First-principles data

formula, space group, system, theory, remark, result, lab value
Co2CuPtAl4, P1, +1.6% uniaxial strain along [001], GGA-PBEsol, -, average DOS within approximately ±0.2 eV of the Fermi level 0.681 states/eV per atom; energy difference ΔE with respect to the unstrained lattice 1.811 meV per atom; uniaxial stress σ (positive in tension) 2.888 GPa, -
trigonal GaAl₂Sb₃, P3m1, -, GGA-PBE, -, mean atomic volume 30 Å³/atom, -
Fe3Ni5, Pmm2, -, GGA-PBEsol, -, calculated VBM–CBM gap 0.0 eV, -
trigonal HfTiVN₃, P3m1, -, SevenNet-l3i5 (machine-learned potential), -, formation energy per atom -1.5 eV per atom, -
rock-salt vanadium monocarbide, Fm3̄m, -, r²SCAN, -, mean atomic volume 9 Å³/atom, volume = 9.14 Å³/atom (diffraction)
luzonite-type Ga3InP4, P-43m, -, GGA-PBEsol, -, "elastic tensor component C44 58.74 GPa; Poisson's ratio ν_H in the Hill approximation 0.257; theoretical Vickers hardness (H_v, empirical model) 6.911 GPa; polycrystalline longitudinal sound velocity 5.668 km s⁻¹; polycrystalline shear wave velocity 3.242 km s⁻¹; Debye temperature derived from elastic moduli 386.6 K", -
cubic AlCu, Pm3̄m, -, EAM (force field), -, mean atomic volume 14 Å³/atom, AlCu (C2/m): volume = 14.03 Å³/atom (diffraction)
tetragonal ordered Hf₀.₅Ti₀.₅N, P4/mmm, at p = 6 GPa, SCAN, -, average DOS within approximately ±0.2 eV of the Fermi level 0.378 states/eV per atom; mean Fermi velocity ⟨v_F⟩ 7.926 10⁵ m/s, -
GaAlS3, R-3, -, SevenNet-l3i5 (machine-learned potential), -, Hill-averaged shear modulus G_H 27.38 GPa; E_VRH 74.57 GPa; elastic tensor component C11 152.6 GPa; elastic tensor component C12 77.69 GPa; elastic tensor component C13 49.92 GPa; elastic tensor component C33 151.8 GPa, -
HfNbS₄, -, two-dimensional crystal, GGA-PBEsol, -, mean nearest-neighbor separation 2.478 angstrom; vertical height h between the lowest and highest atoms 3.013 angstrom; length of lattice vector a 3.441 angstrom; b lattice parameter 5.996 angstrom; avg. NN distance at the S site (3 neighbors) 2.495 angstrom, -
orthorhombic MnFe₂Pt₄Ni₅, Pmm2, "+2% biaxial strain in (100), no Poisson relaxation", LDA, -, average DOS within approximately ±0.4 eV of the Fermi level 1.002 states/eV per atom; near-E_F spin polarization -25.99 %; highest spin magnetic moment among all atomic sites 3.293 μB; mean biaxial stress (tension positive) 9.607 GPa, -
TiV3O8, Cmmm, -, GGA-PBEsol, -, mean atomic volume 10 Å³/atom, -
TiMoN2, P-6m2, -, PET-MAD-S 1.6 (machine-learned potential), without LO-TO splitting, highest-frequency Γ mode without LO–TO splitting 647 cm^-1, -
orthorhombic RbNaLi₂O₂, Pmn2₁, -, PBE+D4, -, effective mass of electrons 0.46 mₑ, -
cubic Na₂AuScF₆, Fm3̄m, -, GGA-PBEsol, -, formation energy per atom -2.5 eV per atom, -
orthorhombic Cs₂MnS₂, Ibam, -, GGA-PBE, -, length of lattice vector a 7.450 angstrom; b lattice parameter 13.99 angstrom; cell length c 6.526 angstrom; density ρ 3.759 g/cm^3; mean nearest-neighbor separation 2.896 angstrom; shortest S–neighbor distance in the first coordination shell 2.453 angstrom, "a = 7.589, b = 13.781, c = 6.414 Å (diffraction, on the paper's own axes)"
Cs2Pb2Br3Cl3, R-3m, +2% biaxial strain in the (0001) plane, HSE06@PBE, -, calculated VBM–CBM gap 2.2 eV, "unstrained CsPbBr1.5Cl1.5 (alloy, Pnma): band gap = 2.6 eV (diffuse reflectance)"
In4PSb3, P-4m2, -, PBEsol+D3(BJ), doubtful: it includes the strain energy of another functional's geometry, formation energy per atom 0.0 eV per atom, -
monoclinic Ti₅SnC₆, C2/m, -, SevenNet-0 (machine-learned potential), -, formation energy per atom -0.5 eV per atom, -
rhombohedral Ca₄VO₆, R3̄c, -, PBE+U, -, formation energy per atom -3.1 eV per atom, -
tetragonal HfZr₂TiO₈, I4̄2m, -1.5% [100] uniaxial strain, SevenNet-l3i5+D3(BJ) (machine-learned potential), -, energy difference ΔE with respect to the unstrained lattice 2.145 meV per atom; uniaxial stress σ (positive in tension) -4.051 GPa, -
orthorhombic K₂Au₂GeSe₄, Fddd, lattice fixed to that of K₂Ag₂GeSe₄, HSEsol, -, calculated VBM–CBM gap 1.6 eV, -
tetragonal HgP₂, P4₃2₁2, -, GGA-PBEsol, -, Hill-averaged shear modulus G_H 32.56 GPa; E_VRH 83.90 GPa; elastic tensor component C11 93.84 GPa; elastic tensor component C12 47.38 GPa; elastic tensor component C13 50.26 GPa, -
orthorhombic Zr₂GeSiO₈, Pmmm, -, GGA-PBE, -, density ρ 5.078 g/cm^3; mean nearest-neighbor separation 1.956 angstrom; length of lattice vector a 3.052 angstrom; b lattice parameter 6.621 angstrom; cell length c 6.655 angstrom; avg. NN distance at the Zr site (6 neighbors) 2.058 angstrom, -
Hf3NbO8, P-4m2, -, SCAN, -, calculated VBM–CBM gap 0.0 eV, -
monoclinic ordered Ge₀.₂₅Si₀.₇₅O₂, C2/m, -, GGA-PBEsol, -, direction-averaged hole mass m_h (harmonic mean) 1.276 mₑ, -
MgNb2O6, Pbcn, -, GGA-PBEsol, -, length of lattice vector a 14.20 angstrom; b lattice parameter 5.700 angstrom; cell length c 5.015 angstrom; density ρ 5.011 g/cm^3; mean nearest-neighbor separation 1.891 angstrom; shortest O–neighbor distance in the first coordination shell 1.805 angstrom, "a = 14.188, b = 5.7, c = 5.033 Å (diffraction, on the paper's own axes), density = 4.99 g/cm³ (magnocolumbite)"
ZrMoS4, P-6m2, -, GFN1-xTB (tight binding), doubtful: it relaxed to a cell whose proportions differ from the given one's by over 8%, elastic tensor component C33 75.91 GPa; elastic tensor component C44 7.30 GPa, -
hexagonal diamond silicon, -, +3.6% biaxial strain parallel to (0001), GGA-PBEsol, -, length of lattice vector a 3.964 angstrom; cell length c 6.255 angstrom; density ρ 2.192 g/cm^3; mean nearest-neighbor separation 2.376 angstrom; shortest Si–neighbor distance in the first coordination shell 2.376 angstrom; longest Si–X distance (X = first-shell neighbor) 2.409 angstrom, "unstrained Si (phase not stated): density = 2.33 g/cm³ (p+ diffused layer); unstrained Si (δ, hP4, P63/mmc): a = 3.8, c = 6.28 Å (metastable, decompressed from β-Si)"
tetragonal HfGeO₄ (hafnium germanate), P4̄m2, -, MACE-MPA-0 (machine-learned potential), -, mean atomic volume 11 Å³/atom, HfGeO4 (I41/a): volume = 10.34 Å³/atom (diffraction)
rhombohedral CaFe₂HfO₆, R32, -, GGA-PBEsol, doubtful, average DOS within approximately ±0.2 eV of the Fermi level 0.500 states/eV per atom; near-E_F spin polarization -63.37 %, -
orthorhombic GaB₂As₃, Imm2, "+1% biaxial strain in (001), no Poisson relaxation", GGA-PBE, without LO-TO splitting, highest-frequency Γ mode without LO–TO splitting 612 cm^-1, -